Task: estimate the HSE06 result for Rb2AgI (No. 166).
Answer: computed energy gap 2.01 eV

Task: estimate the r²SCAN result for CaNiO3 (No. 186).
Answer: calculated density 4.34 g/cm3, energy above the convex hull of competing phases 36 meV per atom and cohesive energy of the solid 4.92 eV per atom

Q: What does PBE give for La2Th5O13 (No. 166)?
A: The net magnetization is 0.00 μB/atom.

Q: What does r2SCAN+U give for Mo2O3(PO4)2 (No. 2)?
A: The net magnetization is 0.00 μB/atom.

Task: estimate the r²SCAN result for MnFeNi2 (P4/mmm).
Answer: E_form -0.14 eV per atom

Task: estimate the r²SCAN result for Rb2WS4 (No. 11).
Answer: E_form -1.17 eV per atom

Task: estimate the r²SCAN result for TlCa2BiO6 (P21/c).
Answer: G-modulus 49 GPa and Young's modulus 130 GPa

Task: estimate the r2SCAN+rVV10 result for Mn2O3(OH) (No. 11).
Answer: net magnetization 0.14 μB/atom

In the lab, TlS (I4/mcm) shows a formation enthalpy of -52.72 kJ/mol (298 K).
Q: What does r²SCAN give for TlS (R-3m)?
A: The E_form is -0.31 eV per atom.

Task: estimate the r²SCAN result for Ba8PdP (No. 187).
Answer: maximum atomic magnetic moment μ_max 0.07 μ_B, saturation magnetisation μ_0M_s 0.01 T and abs(P(EF)) 49 %

Q: What does r²SCAN give for W2NiIr4Ga (No. 123)?
A: The E_form is -0.31 eV per atom.

Task: estimate the r2SCAN+U result for FeHf(PO4)2 (No. 12).
Answer: E_form -2.75 eV per atom

Measurements on Y2Ti2O5S2 (I4/mmm) find a band gap of 1.9 eV (Ruddlesden-Popper type layered perovskite, tetragonal, powder, UV-vis diffuse reflectance spectroscopy).
Task: estimate the HSE06 result for Y2Ti2O5S2 (No. 139).
Answer: computed smallest direct gap 1.98 eV, calculated density 4.30 g/cm3 and energy above the convex hull of competing phases -36 meV per atom

Q: What does r²SCAN give for ordered Hf0.4Zr0.6N (No. 160)?
A: The net magnetization is 0.00 μB/atom.

Q: What does HSE06 give for BaMgSi2O6 (I4/m)?
A: The computed smallest direct gap is 5.62 eV.

In the lab, CsLiSO4 (Pnma) shows a volume of 16.25 Å³/atom (diffraction).
Task: estimate the r²SCAN result for CsLiSO4 (No. 173).
Answer: atomic volume 16.4 Å3/atom